Computed values

## tetragonal Ca1 In1 La2 N1 [P4/mmm, No. 123]
PBEsol results
volume: 25.2 Å³/atom

## tetragonal Be1 Se1 [P4/nmm, No. 129]
r²SCAN+rVV10 results
volume: 18.7 Å³/atom

## TaNbGa2 [Pm]
AM05 results
volume: 16.1 Å³/atom

## tetragonal Al2 B1 In1 N4 [P$\bar{4}$2m, No. 111], P = 10 GPa
r2SCAN results
volume: 9.8 Å³/atom

## tetragonal Ag3 Cu1 [I4/mmm, No. 139]
r²SCAN+rVV10 results
volume: 15.6 Å³/atom

## tetragonal Ge2 Ni1 Ta1 [P4/mmm, No. 123]
r2SCAN results
volume: 14.5 Å³/atom

## monoclinic Cd1 Pb1 Se4 Sn2 [P2/m, No. 10], ε_[100] = -0.75%, uniaxial
r2SCAN results
volume: 26.7 Å³/atom

## orthorhombic Al2 Ga1 N3 [Imm2, No. 44]
PET-OMat-S (machine-learned potential) results
volume: 11.0 Å³/atom

## trigonal Cd1 Mg3 O6 Zn2 [P3m1, No. 156]
WC results
volume: 12.7 Å³/atom

## rock-salt TiN, +1% (111) biaxial strain
LDA results
volume: 9.2 Å³/atom
experiment: unstrained TiN (Fm-3m): volume = 9.49 Å³/atom (diffraction)

## orthorhombic Al3 As3 In2 P2 [Imm2, No. 44], P = 8 GPa
CHGNet 0.3.0 (machine-learned potential) results
volume: 22.1 Å³/atom

## orthorhombic Pb4 S3 Se2 Sn1 [Imm2, No. 44]
HISS results
volume: 27.1 Å³/atom

## Mg2Zn2Se3Te [Cm]
PET-OMAD-S (machine-learned potential) results
volume: 22.0 Å³/atom

## Cu3Au-type TiIr$_3$
r²SCAN+rVV10 results
volume: 14.3 Å³/atom
experiment: volume = 14.21 Å³/atom (diffraction)

## trigonal Hg6 S3 Se2 Te1 [P3m1, No. 156]
r2SCAN results
remark: doubtful: two programs disagree under PBEsol
volume: 28.7 Å³/atom

## tetragonal Mg2 N2 Zn1 [I4/mmm, No. 139]
SevenNet-l3i5+D3(BJ) (machine-learned potential) results
volume: 11.9 Å³/atom